Simulation summary

formula & space group & case & experiment & functional & volume [Å³/atom] \\
\hline
Ga8 Pb1 & I4/mmm & - & - & HSE06 hybrid DFT & 20.2 \\
Rh1 Zr1 & Cmmm & - & Rh1 Zr1 (Pm-3m): volume 17.24 Å³/atom (diffraction) & r2SCAN meta-GGA & 17.6 \\
NiAu2 & C2/m & at 4 GPa & - & GGA-PBEsol & 14.5 \\
D024 ZrPd$_3$ & - & - & volume 15.74 Å³/atom (diffraction) & GGA-PBEsol & 15.6 \\
Hf1 Pt1 & Pmma & - & Hf1 Pt1 (Pm-3m): volume 16.85 Å³/atom (diffraction) & PET-OMat-S (machine-learned potential) & 18.4 \\
YZrTiNi9 & R3m & +1% biaxial strain in the (0001) plane & - & GGA-PBEsol & 13.0 \\
AgCu2GaS4 & Pmn21 & -3% uniaxial strain along [001] & - & r2SCAN meta-GGA & 19.1 \\
Al4 Cu1 Ni2 & R$\bar{3}$m & - & - & GGA-PBEsol & 14.7 \\